First-principles data

Crystal, Space group, expt., Functional, Remark, Magnetic moment per atom [Bohr magnetons per atom]
Rh₃Te₄, Fd3̄m, -, PBE, -, 0.00
CrO₆TaTi, P4₂nm, -, r2SCAN+U, -, 0.00
Cs3CuCl2F3, P-1, -, r2SCAN, the magnetic order is undecided, 0.11
Ge₄NaRe, I4/mcm, -, r2SCAN, -, 0.00
Mn₄NaP₃, I4mm, -, r2SCAN, -, 0.00
Ta3VC3, R3m, -, r2SCAN, -, 0.00
AuBiCa, F4̄3m, -, r2SCAN, -, 0.00
AlPt₂Sc, Pmma, -, r2SCAN, -, 0.00
LiSr, Pm3̄m, -, r2SCAN, -, 0.00
α-AlBr₄Cu, -, -, PBE, -, 0.00
Al₂C₃NY₃, R3m, -, PBEsol, -, 0.00
B₄EuRe, Cmmm, -, r2SCAN, -, 1.11
MgIn2Se4, Cmcm, -, r2SCAN+rVV10, -, 0.00
NNaZn, Cmme, -, r2SCANh, -, 0.00
Be₂MoN₄Zn, P4̄2m, -, r2SCANh, -, 0.00
GeO₃Pb, Pm3̄m, -, PBE, -, 0.00
Ba₄Mo₁₃N₇O₁₄, R3̄m, -, r2SCAN, -, 0.00
Cs₃F, Pm3̄m, -, r2SCAN+rVV10, -, 0.00
Cr₂Li₃MoO₆, C2/m, -, r2SCAN+rVV10, the magnetic order is undecided, 0.00
Cu₂NbO₆Ta, R3̄, -, r2SCAN, -, 0.00
Cl₄Cs₂Cu, Pnma, "Cl4Cs2Cu (tetragonal layered, I4/mmm): saturation moment per atom 0.1557 μB (in the basal plane, 2 K, SQUID magnetization)", r2SCAN, the magnetic order is undecided, 0.00
Ge2VO6, Pmn21, -, r2SCAN+U, -, 0.00
N₂TaV, P6₃/mmc, -, r2SCAN, -, 0.00
Mg₂NiRu₃Sn₂, Pn3̄m, -, r2SCAN, -, 0.05